1. Ca1 F2 H6 Sr3 [F4̄3m, cubic]: HSEsol volume 15.2 Å³/atom
2. In1 Mg2 N4 Sb1 [Pmn2₁, orthorhombic]: r²SCANh volume 13.8 Å³/atom
3. Ag1 Br3 Ge1 [P1, triclinic]: r²SCAN+rVV10 volume 28.2 Å³/atom
4. Al1 La1 Mn3 N4 [I4₁/a, tetragonal]: DFT (r2SCAN) volume 12.2 Å³/atom
5. Ge1 S2 [I4̄2d, tetragonal]: hybrid DFT (HSE06) volume 48.6 Å³/atom; vs experiment: Ge1 S2 (P21/c): volume = 25.78 Å³/atom (diffraction)
6. Al2 Mg1 O6 Ti1 [P6₃mc, hexagonal]: DFT (r2SCAN) volume 9.9 Å³/atom
7. Cu1 Fe1 O6 Sc2 [Ibca, orthorhombic]: r²SCAN+U volume 11.1 Å³/atom
8. Hf1 N3 Ni1 Y1 [C2/m, monoclinic]: DFT (r2SCAN) volume 11.4 Å³/atom
9. Ba1 Pd3 Si5 [Pmmn, orthorhombic]: DFT (r2SCAN) volume 17.9 Å³/atom
10. PdAs2 [Pnnm], no spin: r²SCAN+rVV10 volume 18.6 Å³/atom; vs experiment: PdAs2 (Pa-3): volume = 17.87 Å³/atom (diffraction)
11. La1 Si1 [Cmcm, orthorhombic], spin polarization neglected: DFT (r2SCAN) volume 25.9 Å³/atom; vs experiment: La1 Si1 (Pnma): volume = 25.16 Å³/atom (diffraction)
12. Al1 O4 P1 [Pnma, orthorhombic]: DFT (r2SCAN) volume 17.6 Å³/atom; vs experiment: Al1 O4 P1 (P3221): volume = 12.88 Å³/atom (298 K, diffraction)
13. AgZnAs [F-43m]: r²SCAN+rVV10 volume 19.1 Å³/atom
14. Ga1 Ir1 Mn6 [Fm3̄m, cubic]: DFT (r2SCAN) volume 14.1 Å³/atom
15. C2 O2 Ta3 [R3̄m, rhombohedral]: r²SCAN+rVV10 volume 11.4 Å³/atom
16. NbCrCo2 [P3m1]: DFT (r2SCAN) volume 13.1 Å³/atom
17. Au3 La1 S3 [P2/c, monoclinic]: r²SCAN+rVV10 volume 25.1 Å³/atom
18. CaSc2O3 [P-3m1]: DFT (r2SCAN) volume 11.8 Å³/atom
19. MnScO3 [Cc]: r²SCAN+U volume 11.0 Å³/atom
20. Co1 Ru3 [P3̄m1, trigonal]: DFT (r2SCAN) volume 12.9 Å³/atom
21. IrSbTe [P213]: r²SCAN+rVV10 volume 22.1 Å³/atom
22. Mn2 O4 Ti1 [Imma, orthorhombic]: r²SCAN+U volume 11.7 Å³/atom; vs experiment: Mn2 O4 Ti1 (Fd-3m): volume = 11.67 Å³/atom (diffraction)
23. Ge1 Ir2 O7 [P2₁/c, monoclinic]: r²SCAN+rVV10 volume 10.6 Å³/atom
24. Al1 Ir1 Mn2 [P1, triclinic]: DFT (r2SCAN) volume 14.6 Å³/atom
25. O1 S1 Si1 [I2₁2₁2₁, orthorhombic]: r²SCAN+rVV10 volume 18.0 Å³/atom
26. CaZrSe3 [P21/m]: DFT (r2SCAN) volume 27.7 Å³/atom
27. Mn1 Mo2 Y1 [P2₁/m, monoclinic]: DFT (r2SCAN) volume 19.9 Å³/atom
28. Ir2 O6 Sn1 [C2/m, monoclinic], spin polarization neglected: r²SCAN+rVV10 volume 10.9 Å³/atom
29. I4 K1 P3 [P1̄, triclinic]: r²SCAN+rVV10 volume 35.7 Å³/atom
30. Mg2NbN3 [Cmcm]: DFT (r2SCAN) volume 10.4 Å³/atom
31. Cd3SnP2S2 [P-4m2]: r²SCAN+rVV10 volume 25.1 Å³/atom
32. Ag2 Be2 S5 Sn1 [Pna2₁, orthorhombic]: r²SCAN+rVV10 volume 19.4 Å³/atom